Computed values

r²SCAN+rVV10 run on Cs2SrMnBr6 (No. 164), (10-10) face, 20.0 Å thick film finished: electron affinity = 2.3 eV
PET-OMat-S (machine-learned potential) run on Cd4HgSSe4 (No. 44), (100) face, 6.4 Å thick film finished: surface energy = 0.3 J/m2
DFT (r2SCAN) run on MoCo8 (I4/mmm) finished: density of states within about 0.4 eV of the Fermi level = 1.003 states/eV per atom, spin polarisation near the Fermi level = -28.36 %, largest spin moment on one atom = 1.809 μB
hybrid DFT (HSE06) run on YNi2Cu4 (No. 139), (101) face, 7.6 Å thick film finished: computed band gap = 0.0 eV
vdW-DF3-opt1 run on CaHfCu4Al2 (P-6m2), W substituting for Hf, 1 in 4 finished: density of states within about 0.4 eV of the Fermi level = 0.413 states/eV per atom
r²SCAN-L run on SnSiGe2C (No. 8) finished: density of states within about 0.4 eV of the Fermi level = 0.129 states/eV per atom
hybrid DFT (HSE06) run on PbSn4S5 (No. 79), (100) face, 9.1 Å thick film finished: electron affinity = 3.3 eV
DFT (r2SCAN) run on CaTi2Ir3 (No. 123), neutral vacant calcium site, periodic cell with 54 atoms finished: density of states within about 0.4 eV of the Fermi level = 0.488 states/eV per atom
hybrid DFT (HSE06) run on NaIO3 (No. 62), (100) face, 9.6 Å thick film finished: ionization energy = 7.9 eV
DFT (r2SCAN) run on Zn5CdS5Se (No. 3) finished: transverse speed of sound in a polycrystal = 2.607 km/s, elastic Debye temperature = 315.1 K
DFT (PBEsol) run on stannite Cu2HgGeS4 finished: volume = 20 Å³/atom; vs observed: volume 19.84 Å³/atom (diffraction)
hybrid DFT (HSE06) run on ScTi3In3 (No. 176), (10-11) face, 7.8 Å thick film finished: density of states within about 0.2 eV of the Fermi level = 0.693 states/eV per atom
DFT (r2SCAN) run on MnAl (Pm-3m), (110) surface, 14.4 Å film finished: density of states within about 0.2 eV of the Fermi level = 0.472 states/eV per atom, spin polarisation near the Fermi level = -40.20 %, largest spin moment on one atom = 3.908 μB
hybrid DFT (HSE06) run on HfTi2VN4 (No. 99), tin substitutional on titanium (site 1 of 2), 1 out of 8 (remark: doubtful: it includes the strain energy of another functional's geometry) finished: substitution energy = 3.4 eV
DFT-LDA run on Ag3Cu2Al2 (No. 160) finished: density of states within about 0.2 eV of the Fermi level = 0.295 states/eV per atom
DFT (r2SCAN) run on InGa7PSb7 (No. 8) finished: lattice constant a = 28.24 Å, lattice constant b = 4.321 Å, lattice constant c = 7.470 Å